{"formula": "Ti4CoBi2", "sg": "I4/mcm", "xc": "PBE", "largest spin moment on one atom [μB]": 0.000}
{"formula": "NaBiS2", "sg": "P-6m2, No. 187", "case": "at the lattice parameters of InBiS2", "observed": "NaBiS2 (alloy, Fm-3m): band gap = 1.4 eV (nanostructure, optical absorption)", "xc": "PBEsol", "calculated band gap [eV]": 1.02}
{"formula": "MoS2", "case": "ultrathin sheet", "xc": "PBE", "electron affinity [eV]": 4.27}
{"formula": "CeCuBi", "sg": "F-43m, No. 216", "case": "at the lattice parameters of CePdBi", "xc": "PBEsol", "net magnetic moment [μB/atom]": 0.19}